Computed values

When fluorite-type CoSi2 is calculated with PW91, the density of states at the Fermi level is 0.355 states/eV per atom and the mean carrier speed at the Fermi energy is 7.362 10⁵ m/s. We ran DFT-LDA on trigonal In2Au (P-3m1, No. 164) and found that its density of states at the Fermi level is 0.339 states/eV per atom. We ran DFT-LDA on B1 ScN and found that its density of states at the Fermi level is 0.033 states/eV per atom. We ran rVV10 on 1T-ZrTe2 and found that its density of states at the Fermi level is 0.315 states/eV per atom and its mean carrier speed at the Fermi energy is 3.977 10⁵ m/s. When rhombohedral NbSc2SrO6 (R32, No. 155) (under 4.5 GPa) is calculated with GGA-PBE, the density of states at the Fermi level is 0.660 states/eV per atom. When hexagonal AlSn (P6_3/mmc, No. 194) is calculated with GGA-PBE (remark: doubtful), the density of states at the Fermi level is 0.442 states/eV per atom and the mean carrier speed at the Fermi energy is 6.767 10⁵ m/s. We ran GGA-PBE on orthorhombic CeGd3O4 (Amm2, No. 38) and found that its density of states at the Fermi level is 0.869 states/eV per atom, its electron spin polarization in an energy window around E_F is -19.52 % and its maximum spin magnetic moment on a single atom is 6.832 μ_B. When SrHfBi2Sb4 (P4/mmm) (at 1 GPa) is calculated with GGA-PBEsol (remark: doubtful: the k-mesh, or the interpolation on it, may be too coarse), the density of states at the Fermi level is 0.732 states/eV per atom. We ran GGA-PBEsol on CoPtPdZn (Pmm2) (+2% biaxial strain in the (100) plane) and found that its density of states at the Fermi level is 0.973 states/eV per atom, its mean carrier speed at the Fermi energy is 2.568 10⁵ m/s, its electron spin polarization in an energy window around E_F is -71.25 % and its maximum spin magnetic moment on a single atom is 1.974 μ_B. When hexagonal Cd2SbI (P-6m2, No. 187) (under 0.5 GPa) is calculated with GGA-PBE, the density of states at the Fermi level is 0.382 states/eV per atom and the mean carrier speed at the Fermi energy is 5.642 10⁵ m/s. When tetragonal LaMg7 (P4/mmm, No. 123) (biaxially strained by -2% in the (001) plane) is calculated with GGA-PBEsol (remark: doubtful), the density of states at the Fermi level is 0.536 states/eV per atom. We ran revPBE on CoNiSi (P63/mmc) and found that its density of states at the Fermi level is 0.584 states/eV per atom, its electron spin polarization in an energy window around E_F is -20.08 % and its maximum spin magnetic moment on a single atom is 0.355 μ_B. We ran GGA-PBE on WC-type NbN and found that its density of states at the Fermi level is 0.111 states/eV per atom. When Fe2Cu2InAl (P-6m2) (at 10 GPa) is calculated with revTPSS, the density of states at the Fermi level is 0.966 states/eV per atom, the electron spin polarization in an energy window around E_F is -66.34 % and the maximum spin magnetic moment on a single atom is 2.322 μ_B. We ran GGA-PBEsol on SrNbO3 (Pm-3m) and found that its density of states at the Fermi level is 0.241 states/eV per atom. In experiments on Co (Fm-3m), the Young's modulus is 199.7 GPa (β (fcc), 298 K) and the C11 is 225 GPa (298 K). In experiments on Co (P63/mmc), the shear modulus is 74.82 GPa (polycrystal, 298 K). We ran GGA-PBEsol on beta-Co and found that its density of states at the Fermi level is 1.158 states/eV per atom, its mean carrier speed at the Fermi energy is 3.891 10⁵ m/s, its electron spin polarization in an energy window around E_F is -74.07 %, its G_VRH is 121.3 GPa, its E_Hill is 311.9 GPa and its C11 is 341.0 GPa. When orthorhombic TaTi (Cmmm, No. 65) (+1% biaxial strain parallel to (010), zero out-of-plane strain) is calculated with GGA-PBEsol, the density of states at the Fermi level is 1.812 states/eV per atom, the mean carrier speed at the Fermi energy is 3.497 10⁵ m/s, the energy difference ΔE with respect to the unstrained lattice is 3.479 meV per atom and the ⟨σ_∥⟩ (tension positive) is 3.299 GPa. We ran r²SCAN on orthorhombic AuCoMg (Amm2, No. 38) (under 10 GPa) and found that its density of states at the Fermi level is 0.480 states/eV per atom, its electron spin polarization in an energy window around E_F is -35.93 % and its maximum spin magnetic moment on a single atom is 1.819 μ_B. When tetragonal Ni2CoMgC (P4/mmm, No. 123) (+3% [100]/[001] shear strain) is calculated with GGA-PBEsol, the density of states at the Fermi level is 0.700 states/eV per atom, the energy difference ΔE with respect to the unstrained lattice is 2.538 meV per atom and the stress in shear is 2.471 GPa. We ran DFT-LDA on orthorhombic MnZr (Cmmm, No. 65) (at the lattice parameters of NbMn) and found that its density of states at the Fermi level is 1.166 states/eV per atom, its mean carrier speed at the Fermi energy is 4.275 10⁵ m/s and its maximum spin magnetic moment on a single atom is 0.000 μ_B. We ran LDA (VWN) on trigonal TiS2 (P-3m1, No. 164) and found that its density of states at the Fermi level is 0.203 states/eV per atom and its mean carrier speed at the Fermi energy is 3.396 10⁵ m/s. We ran GGA-PBEsol on Ba2TiRuO6 (P4/mmm) and found that its density of states at the Fermi level is 0.393 states/eV per atom. We ran GGA-PBEsol on rock-salt ScSb (Fm-3m) (on the lattice of ScBi) and found that its density of states at the Fermi level is 0.177 states/eV per atom and its mean carrier speed at the Fermi energy is 6.432 10⁵ m/s. We ran DFT-LDA on C15 Au2Na (biaxially strained by -1.5% in the (001) plane) and found that its density of states at the Fermi level is 0.223 states/eV per atom, its energy difference ΔE with respect to the unstrained lattice is 3.350 meV per atom and its ⟨σ_∥⟩ (tension positive) is -1.894 GPa. When cubic NiFe3C (Pm-3m, No. 221) is calculated with GGA-PBEsol (remark: doubtful), the density of states at the Fermi level is 0.894 states/eV per atom and the electron spin polarization in an energy window around E_F is -77.42 %. When monoclinic NbTaCN (Cm, No. 8) is calculated with GGA-PBEsol, the density of states at the Fermi level is 0.521 states/eV per atom and the mean carrier speed at the Fermi energy is 3.589 10⁵ m/s. When trigonal Mn2AsBr (P3m1, No. 156) (under 2 GPa) is calculated with DFT-LDA (remark: doubtful: it relaxed to a cell whose proportions differ from the given one's by over 8%), the density of states at the Fermi level is 0.878 states/eV per atom, the mean carrier speed at the Fermi energy is 1.435 10⁵ m/s and the maximum spin magnetic moment on a single atom is 3.196 μ_B. We ran GGA-PBEsol on tetragonal In2Ir3LiMg2 (P-4m2, No. 115) (at the lattice parameters of Mg2LiNi3In2) and found that its density of states at the Fermi level is 0.239 states/eV per atom. When tetragonal Ta2Si (I4/mcm, No. 140) is calculated with GGA-PBE, the density of states at the Fermi level is 0.526 states/eV per atom. We ran vdW-DF-cx on hexagonal Bi3Mn4As (P-6m2, No. 187) (at the lattice parameters of Mn4Sb3As) and found that its density of states at the Fermi level is 0.626 states/eV per atom, its electron spin polarization in an energy window around E_F is -5.48 % and its maximum spin magnetic moment on a single atom is 3.138 μ_B. We ran DFT-LDA on Mo (Im-3m) and found that its density of states at the Fermi level is 0.609 states/eV per atom and its mean carrier speed at the Fermi energy is 7.964 10⁵ m/s. We ran GGA-PBE on CoSb6Te2 (P-62m) (at 2 GPa) and found that its density of states at the Fermi level is 0.636 states/eV per atom.